Calculated properties

## GeSi₂As₃ (Cm, monoclinic)
r2SCAN+D4 results
bulk modulus K: 36 GPa

## Na-In compound NaIn (Fd3̄m, cubic)
DFT (r2SCAN) results
bulk modulus K: 28 GPa

## ZrMoAl6 (P4/mmm)
DFT (r2SCAN) results
bulk modulus K: 128 GPa

## La₈Ge₅Bi (I4̄, tetragonal)
DFT (PBEsol) results
bulk modulus K: 54 GPa

## palladium gallium arsenide PdGa₂₆As₂₇ (F4̄3m, cubic)
DFT (r2SCAN) results
bulk modulus K: 72 GPa

## GeVTe₆ (C2/m, monoclinic)
DFT (r2SCAN) results
bulk modulus K: 16 GPa

## spinel magnesium scandium selenide (Fd3̄m, cubic)
DFT (r2SCAN) results
bulk modulus K: 63 GPa

## Cu₃GeP₇ (P2₁/m, monoclinic)
DFT (r2SCAN) results
bulk modulus K: 88 GPa

## MgTeO₄ (P2₁/c, monoclinic)
r2SCAN+rVV10 results
bulk modulus K: 151 GPa

## MgAuF5 (P-1)
DFT (r2SCAN) results
bulk modulus K: 38 GPa

## Nb5Ge (Cmmm)
DFT (r2SCAN) results
bulk modulus K: 177 GPa

## Ca-Pd-Cd compound Ca₂Pd₂Cd (Immm, orthorhombic)
DFT (r2SCAN) results
bulk modulus K: 65 GPa

## CaY2O4 (Fd-3m)
DFT (r2SCAN) results
bulk modulus K: 120 GPa

## magnesium tetraphosphide (MgP₄) (P2₁/c, monoclinic)
DFT (r2SCAN) results
bulk modulus K: 64 GPa

## potassium lithium tin telluride K₂Li₂SnTe₄ (Fmm2, orthorhombic)
r2SCAN+rVV10 results
bulk modulus K: 20 GPa

## Dy4Te3S4 (C2/m)
DFT (r2SCAN) results
bulk modulus K: 56 GPa

## holmium boride HoB (Cmcm, orthorhombic)
r2SCAN+D4 results
bulk modulus K: 75 GPa

## Y-Ru-Au compound Y₁₅RuAu₁₆ (Fm3̄m, cubic)
DFT (r2SCAN) results
bulk modulus K: 89 GPa

## LuAg2 (I4/mmm)
DFT (r2SCAN) results
bulk modulus K: 92 GPa

## MnGe (P213)
DFT (r2SCAN) results
bulk modulus K: 78 GPa
measured: bulk modulus 106 GPa (cubic B20, powder, neutron diffraction under pressure)

## Bi₇FeAl₈(BO₃)₁₆ (C2, monoclinic)
DFT (r2SCAN) results
bulk modulus K: 31 GPa

## magnesium indium selenide Mg₂In₂Se₅ (P3̄m1, trigonal)
r2SCAN+rVV10 results
bulk modulus K: 38 GPa

## Er-Pt compound ErPt (Pnma, orthorhombic)
DFT (r2SCAN) results
bulk modulus K: 118 GPa

## Zr-Au compound ZrAu (P4/mmm, tetragonal)
DFT (r2SCAN) results
bulk modulus K: 122 GPa